DFT results

formula & symmetry & case & theory & remark & computed band gap [eV] & experimental value \\
\hline
beta-tin & I4$_1$/amd, tetragonal & +1% axial strain in the [001] direction & HSE06 hybrid DFT & - & 0.00 & unstrained Sn (I41/amd): band gap 0 eV (a metal, no gap) \\
As2S3 & Pnma & on the lattice of Sb2S3 & HSE12 & - & 1.65 & unstrained As2S3 (amorphous): optical gap 2.28 eV (300 K, photon energy where absorption coefficient is 100 cm-1, optical absorption) \\
Ga5Al3TeSe7 & P3m1 & -1.5% biaxial strain in the (0001) plane & HSE06+D3(BJ) & - & 0.75 & - \\
orthorhombic CaCuPd & Imma, orthorhombic & - & optB88-vdW & - & 0.00 & - \\
CaF2-type nickel disilicide & - & - & HSE03 & - & 0.00 & - \\
tetragonal InTa$_3$ & P4/mmm, tetragonal & +2.4% strain along the [001] axis, no transverse cell relaxation & r2SCAN meta-GGA & - & 0.00 & - \\
orthorhombic Al$_6$NP$_5$ & Pmm2, orthorhombic & - & B3PW91 & - & 1.59 & - \\
rhombohedral CdS$_2$Zn & R3m, rhombohedral & -2.4% strain along the [0001] axis, no transverse cell relaxation & r²SCAN0 & - & 3.52 & - \\
trigonal HfNb$_2$O$_8$Sr & P$\bar{3}$m1, trigonal & - & DD-r²SCANH & - & 7.33 & - \\
RbKCl2 & Fm-3m & - & SOGGA & - & 4.93 & - \\
Cd4PbTe5 & R3m & - & DFT (PBEsol) & - & 0.87 & - \\
SnCu2STeSe & No. 4 & - & r2SCAN meta-GGA & doubtful: the gap is so narrow that the bands may be crossed or inverted & 0.05 & - \\
rhombohedral yttrium orthoaluminate (YAlO$_3$) & R3c, rhombohedral & in the BiAlO$_3$ lattice & HSE06 hybrid DFT & - & 6.82 & - \\
SrMgGa2 & Fm-3m & - & sX-LDA & - & 0.00 & - \\
rhombohedral CuPt$_3$Y$_2$ & R$\bar{3}$m, rhombohedral & - & HSE06 hybrid DFT & - & 0.00 & - \\
cubic Ba$_2$O$_6$RuZn & Fm$\bar{3}$m, cubic & -2% axial strain in the [111] direction & HSE06 hybrid DFT & not the ground state; doubtful: the cells may be in different spin or electronic states, so their differences needn't come from the stated change & 0.90 & - \\